With DFT (LDA), we obtain for NaMo6Se8 (space group R-3) a calculated band gap of 0.00 eV. Calculations on Ca₃CuZr₄As₈O₃₂ (space group Fmm2) with B3LYP yield a calculated band gap of 3.83 eV. Calculations on Zr4TiC5 (space group R-3m) with DFT-r2SCAN yield a calculated band gap of 0.00 eV. With DD-r²SCANH with spin-orbit coupling, we obtain for Sr6YRh(BO3)6 (space group R-3) a calculated band gap of 6.05 eV. With DFT-HSE06, we obtain for TiCu₂Cs₂Te₄ (space group C222) a calculated band gap of 1.56 eV. With r²SCAN+rVV10, we obtain for Bi₃AsS₆ (space group P1̄) (ISPIN = 1) a calculated band gap of 1.48 eV. Calculations on Ag₂KPS₄ (space group I4̄2m) with DD-r²SCANH with spin-orbit coupling yield a calculated band gap of 2.74 eV. Experiment gives it a band gap of 2.92 eV (powder, optical absorption edge). Calculations on SnCuNd₃S₇ (space group P6₃) with DFT-HSE06 (remark: 4f levels left out) yield a calculated band gap of 2.82 eV.